Calculated properties

Compound & Space group & Theory & Remark & Magnetic moment [μ_B/atom] & lab value \\
\hline
FeRu$_3$Si$_4$ & P4/mmm & r2SCAN & the magnetic order is undecided & 0.06 & - \\
ThTc2 & P63/mmc & PBE & - & 0.00 & - \\
Ca$_3$Mg$_2$Sb$_2$Te$_2$ & C2/c & r2SCAN & - & 0.00 & - \\
Lu$_3$Pd$_4$ & R$\bar{3}$ & r2SCAN & - & 0.00 & - \\
FrHf2N3 & P-3m1 & r2SCAN+rVV10 & - & 0.00 & - \\
zinc-blende aluminum monophosphide & - & r2SCAN & - & 0.00 & - \\
BaSi (barium monosilicide) & I4$_1$/amd & PBE & - & 0.00 & - \\
D019 trititanium aluminide & - & r2SCAN & - & 0.00 & - \\
YAlF$_6$ & R$\bar{3}$ & r2SCAN+rVV10 & - & 0.00 & - \\
La$_2$CdSe$_4$ & P2/c & r2SCAN+rVV10 & - & 0.00 & - \\
B2 VFe & - & r2SCAN+rVV10 & - & 0.41 & saturation moment per atom = 0.41 μB (saturation magnetisation) \\
AgCd$_4$Te$_5$ & Imm2 & PBE & - & 0.00 & - \\
La (lanthanum metal) & P6/mmm & PBE & - & 0.00 & - \\
PbSiO$_4$ & I4$_1$/amd & r2SCAN+rVV10 & - & 0.00 & - \\
HfNI (hafnium nitride iodide) & P4/nmm & r2SCAN+D4 & - & 0.00 & - \\
1T-GeTe2 & P-3m1 & r2SCAN+D4 & - & 0.00 & - \\
MgWO4 & F-43m & rev-vdW-DF2 & - & 0.00 & - \\
LuOF (lutetium oxide fluoride) & R$\bar{3}$m & r2SCAN+rVV10 & - & 0.00 & - \\
Cs3Rb4GdO5 & P1 & r2SCAN & the magnetic order is undecided & 0.54 & - \\
Rb$_2$Mg$_3$O$_4$ & Ibam & r2SCAN & - & 0.00 & - \\
ZrSnS$_3$ & Pnma & PBEsol & - & 0.00 & - \\
ThRhSb & F$\bar{4}$3m & r2SCAN+rVV10 & - & 0.00 & - \\
AcCuSi & P6$_3$/mmc & PBEsol & - & 0.00 & - \\
La$_3$CuSnS$_7$ & P6$_3$ & r2SCAN & - & 0.00 & - \\
LiNbO3-type zinc tin trioxide & - & r2SCAN+rVV10 & - & 0.00 & - \\
KLaBe3O5 & P3 & r2SCAN+rVV10 & - & 0.00 & - \\
Mg$_3$Al & Fm$\bar{3}$m & PBEsol & - & 0.00 & - \\
SrInS$_2$F & Pmmn & r2SCAN+rVV10 & - & 0.00 & - \\
TbCoGe$_3$ & I4mm & r2SCAN & 4f moments left out & 0.00 & - \\
Hf$_3$N$_4$ (trihafnium tetranitride) & P2$_1$/m & r2SCAN & - & 0.00 & - \\
AcNiSi & P4/nmm & r2SCAN+rVV10 & - & 0.00 & - \\
Y$_2$NiRu & Fm$\bar{3}$m & r2SCAN & - & 0.09 & - \\